Computed values

crystal, space group, system, functional, remark, volume per atom [A^3/atom], experimental value
HfZrSi2O8, I-4m2, -3% biaxial strain in the (001) plane, PET-OMAD-S (machine-learned potential), -, 10.4, -
half-Heusler CoTiAs, -, at 2.5 GPa, PBEsol, -, 14.0, -
ZrTi3Si4, "Pmmm, orthorhombic", biaxially strained by +1.6% in the (010) plane, PET-OMat-S (machine-learned potential), -, 15.6, -
Al2GaPAs2, "P3m1, trigonal", +0.75% axial strain in the [0001] direction, GFN1-xTB (tight binding), -, 22.2, -
Ti3SrBa2O9, "Pm, monoclinic", biaxially strained by +2.4% in the (001) plane, MACE-MPA-0+D3(BJ) (machine-learned potential), -, 13.0, -
ZnCoTe2, Pmmm, -, PBEsol, -, 20.0, -
Hg2PBr, R-3m, -, PBE+D3(BJ), -, 23.9, -
Zn3GeSSe2Te, "Pm, monoclinic", -, optB86b-vdW, -, 23.7, -
GaBP2, "P3m1, trigonal", biaxially strained by -1.6% in the (0001) plane, PBEsol, -, 15.1, -
Hf2TaC3, I4/mmm, -, PBEsol, -, 11.8, -
AuGaSb, "P4/nmm, tetragonal", -, PBEsol, -, 23.2, -
Sn2Cu3Co3, "R3m, rhombohedral", -, PBE, -, 13.8, -
Zr2NO, "R-3m, rhombohedral", at 5 GPa, SevenNet-l3i5 (machine-learned potential), -, 12.1, -
AlB5N6, "P-62m, hexagonal", -, PBE+D3, -, 9.9, -
alpha-Si3N4, P31c, -, PET-OMAD-S (machine-learned potential), -, 10.5, volume = 10.49 Å³/atom (diffraction)
SnZrSr2O6, "P4mm, tetragonal", -, rigid-ion Morse (force field), -, 14.0, -
NbTa2N3, "P3, trigonal", -, PBEsol, -, 11.2, -
Ni3PdGeSi3, "Pm, monoclinic", biaxially strained by +2% in the (100) plane, r2SCAN, -, 13.3, -
Si5GeN8, "Pm, monoclinic", biaxially strained by +1.5% in the (001) plane, PBE, -, 11.2, -
BiAgO2, "C2/m, monoclinic", +2.4% axial strain in the [001] direction, PBEsol, -, 18.2, -
Ag2ClBr, "P4/mmm, tetragonal", -, PBE, -, 23.5, -
wurtzite ZnS, P63mc, started as wurtzite, PBEsol, -, 19.2, volume = 19.81 Å³/atom (diffraction)
Na2O, "Pn-3m, cubic", -, vdW-DF-C09, -, 21.1, Na2O (Fm-3m): volume = 14.25 Å³/atom (diffraction)
SnSi3C4, P-43m, +1% biaxial strain in the (111) plane, PBE, -, 12.0, -
Zn7MgS8, "P3m1, trigonal", biaxially strained by +2% in the (0001) plane, PBE, -, 21.1, -
VOTe, "Pmn21, orthorhombic", -, PET-OMat-S (machine-learned potential), doubtful: it relaxed to a cell whose proportions differ from the given one's by over 8%, 21.8, -
BP, "P-6m2, hexagonal", input structure in space group P-6m2, GFN1-xTB (tight binding), -, 15.9, BP (F-43m): volume = 11.68 Å³/atom (diffraction)
Co2PI, P-6m2, at 15 GPa, PBE, -, 14.3, -
TaTe4, "P4/mcc, tetragonal", -, PBE, -, 30.4, TaTe4 (P4cc): volume = 28.89 Å³/atom (diffraction)
Ni2Co3Si10, "C2/m, monoclinic", -, GFN1-xTB (tight binding), -, 14.1, -
cubic perovskite TiCaO3, -, at 12 GPa, r2SCAN, -, 10.9, TiCaO3 (Pnma) at ambient pressure: volume = 11.18 Å³/atom (diffraction)
Ge2SeTe, "Cm, monoclinic", biaxially strained by -1% in the (010) plane, LDA, -, 23.3, -